Computed values

| Formula | Symmetry | Case | measured | Method | Remark | Result |
|---|---|---|---|---|---|---|
| BiSbS3 | - | free-standing 2D crystal | - | DFT (PBE) | - | a-axis lattice constant 3.981 angstrom; unit cell dimension b 6.906 angstrom; vertical distance between the top and bottom atoms 6.604 angstrom |
| MnP-type IrSi | Pnma | - | volume = 13.99 Å³/atom (diffraction) | PET-OMAD-S (machine-learned potential) | - | atomic volume 14.0 Å³ per atom |
| (110)-oriented CoFeB surface | Fmmm | 7.1-Å-thick slab | - | r2SCAN meta-GGA | - | magnetic moment 1.24 μB/atom |
| Ga6P5As | P3m1 | - | - | DFT (PBE) | - | calculated widest band gap in the vicinity of the Fermi level 1.330 eV; calculated HOMO-LUMO gap 1.330 eV |
| SnPbTe2 | P4/mmm | - | - | r²SCAN+rVV10 | - | ω_max(Γ) of the simulation cell 87.17 cm^-1 |
| Ga3PAs2 | P3m1 | V(As)^{×} (site 1 of 4), 36-atom cell, chemical potentials of the pure elements | - | PET-OMat-S (machine-learned potential) | - | energy of formation 2.75 eV |
| PtZrS2Se2 | Pm | free-standing 2D crystal, 2-layer-thick film | - | DFT-LDA | doubtful | electron affinity (EA) 5.07 eV |
| NaLiSbNbO6 | R3 | Mo substituting for Sb, 1 in 4 | - | DFT (PBEsol) | - | calculated widest band gap in the vicinity of the Fermi level 2.126 eV; calculated HOMO-LUMO gap 0.000 eV |
| (111)-oriented face-centered cubic Pt surface | - | 4.6-Å-thick slab | work function = 5.7 eV (fcc, (111) face) | DFT (PBE) | - | workfunction 5.61 eV |
| FePd | R-3m | - | FePd (CuAu type, P4/mmm): ordered moment = 2.9 μB (for Fe, ordered state) | WC | - | average DOS within approximately ±0.4 eV of the Fermi level 0.976 states/eV per atom; spin polarization P close to the Fermi level -66.24 %; largest on-site spin moment 2.970 μB |
| ordered BiSbS1.5Te1.5 | Cm | - | - | DFT-LDA | - | calculated widest band gap in the vicinity of the Fermi level 0.347 eV; calculated HOMO-LUMO gap 0.347 eV |
| GeTiO4 | F-43m | neutral Ti-on-Ge antisite, 24-atom cell, from the pure elements | - | SevenNet-l3i5 (machine-learned potential) | - | energy of formation -4.35 eV |
| HInO2 | Pmn21 | (100) surface, 10.0 Å film | HInO2 (Pmn21): optical gap = 3.7 eV (at an unstated temperature, by diffuse reflectance, on a powder) | DFT (PBE) | - | calculated lowest direct band-gap energy E_dir 1.574 eV |
| (11-20)-oriented TiMnSb2 surface | P-3m1 | 8.0-Å-thick slab | - | DFT (PBEsol) | doubtful: it includes the strain energy of another functional's geometry | surface formation energy 1.18 J m⁻² |
| Sn3Ge6Se2S4Te3 | Cm | - | - | DFT-LDA | - | conduction-band effective mass 0.21 m_e |
| TiGeSi | - | (010) film, about 9 Å thick (on the ordered crystal's own axes) | - | DFT (PBEsol) | - | workfunction 3.86 eV |
| ordered Zr0.25Ti0.75O2 | Pm | V(O)^{×} (site 8 of 8), 24-atom cell, chemical potentials of the pure elements | - | DFT (PBE) | doubtful: it includes the strain energy of another functional's geometry | energy of formation 5.32 eV |
| ordered Al0.5Ga0.5Sb | Cm | - | - | DFT (PBEsol) | doubtful: the gap is so narrow that the bands may be inverted | conduction-band effective mass 0.05 m_e |
| PbSb2Te4 | R-3m | sheet, 1 layer | - | HSE06 hybrid DFT | - | calculated electronic band gap 1.13 eV |
| YSeH | P-6m2 | (11-20) surface, 5.7 Å film | - | DFT (PBEsol) | - | electron affinity (EA) 3.19 eV |
| (11-20)-oriented Cd2CaAs2 surface | P-3m1 | 6.7-Å-thick slab | - | DFT (PBE) | - | surface formation energy 0.63 J m⁻² |
| MoSeTe | P-6m2 | - | - | rSCAN | doubtful: it includes the strain energy of another functional's geometry | heat of formation -0.51 eV per atom |
| GaAl4P5 | Cm | In substituting for Al (site 1 of 4), 1 in 12 | - | HSE06@PBE | - | calculated widest band gap in the vicinity of the Fermi level 2.233 eV; calculated HOMO-LUMO gap 2.233 eV |
| AuCu3-type Bi3La | - | - | - | DFT-LDA | - | atomic volume 29.3 Å³ per atom |